Calculated properties

[PBE+U] Sr3GdMn4O12 (Pm): length of lattice vector a = 5.466 Å, lattice parameter b = 7.807 Å, lattice parameter c = 5.474 Å, β angle of the conventional unit cell = 90.30 deg
[PBEsol] Ga-I: length of lattice vector a = 4.525 Å, lattice parameter c = 4.446 Å, crystallographic density D_x = 6.078 g/cm^3, average nearest-neighbor distance = 2.477 Å; vs measured: a = 4.521, b = 7.662, c = 4.527 Å (293 K, on the paper's own axes), density 5.904 g/cm³ (near STP)